Calculated properties

- ScHf₂Ir₂PtSnBiTe in Imm2: r2SCAN meta-GGA bulk modulus B0 141 GPa
- Mg₄V₂O₉ in P3̄c1: r2SCAN meta-GGA bulk modulus B0 169 GPa
- Tb₃ZrS₆ in Pnnm: r2SCAN+rVV10 bulk modulus B0 92 GPa
- LiSc2O3 in C2/m: r2SCAN meta-GGA bulk modulus B0 127 GPa
- AgPbZrNbO₆ in R3: r2SCAN meta-GGA bulk modulus B0 130 GPa
- Cs4Sr4(AsO3)3(BO3) in R3: r2SCAN meta-GGA bulk modulus B0 35 GPa
- Th₂CBr₂ in R3̄m: r2SCAN+rVV10 bulk modulus B0 42 GPa
- YIn₁₁N₁₂ in Cmc2₁: r2SCAN+rVV10 bulk modulus B0 141 GPa
- Ba₈Be₂₄O₃₁ in P6̄: r2SCAN meta-GGA bulk modulus B0 135 GPa
- TbCuS₂ in P2₁/c: r2SCAN meta-GGA bulk modulus B0 88 GPa
- KB3Se5 in Pna21: r2SCAN meta-GGA bulk modulus B0 25 GPa
- U₈VMo₂Tc in Pmmm: DFT-LDA bulk modulus B0 212 GPa
- Sc₄As₂Se₃ in Immm: r2SCAN meta-GGA bulk modulus B0 69 GPa
- zinc-blende ZnSe in F-43m: r2SCAN meta-GGA bulk modulus B0 65 GPa; vs measured: bulk modulus = 62.4 GPa
- CaCd₂P₂ in P3̄m1: r2SCAN meta-GGA bulk modulus B0 62 GPa
- MgMnVF₆ in P4₂nm: r2SCAN+U bulk modulus B0 102 GPa
- MgTi2N3 in Immm: DFT (PBEsol) bulk modulus B0 249 GPa
- LuCuZn₂Te₃Se in R3m: r2SCAN+rVV10 bulk modulus B0 59 GPa
- B₄O₃N₂ in P1: r2SCAN+rVV10 bulk modulus B0 95 GPa
- TlSb₂O₆ in P3̄1m: DFT-LDA bulk modulus B0 107 GPa
- PbV₄O₉ in P4/n: r2SCAN+U bulk modulus B0 50 GPa
- Sr₂IrO₄ in Cmce: r2SCAN meta-GGA bulk modulus B0 140 GPa; vs measured: Sr2IrO4 (I41/acd): bulk modulus = 162 GPa (20 K, synchrotron powder XRD in a diamond anvil cell with helium)
- LiBO₂ in Pca2₁: r2SCAN meta-GGA bulk modulus B0 171 GPa
- Cs₆TlGaSb₄ in P2₁/m: r2SCAN meta-GGA bulk modulus B0 11 GPa
- PdSbAs in P2₁3: r2SCAN meta-GGA bulk modulus B0 108 GPa
- Li₄LuSc₃C₂O₄ in R3m: r2SCAN meta-GGA bulk modulus B0 134 GPa
- Fe₃WO₆ in P1: r2SCAN+U bulk modulus B0 151 GPa
- Sb2S5 in P21: r2SCAN+rVV10 bulk modulus B0 11 GPa
- AlV₃O₆F₂ in Pmma: r2SCAN+U bulk modulus B0 160 GPa
- FeCoB2 in I-4m2: r2SCAN meta-GGA bulk modulus B0 287 GPa
- NaGaTe₂ in Cmc2₁: r2SCAN meta-GGA bulk modulus B0 24 GPa
- Ag2CuF8 in P21/c: r2SCAN meta-GGA bulk modulus B0 28 GPa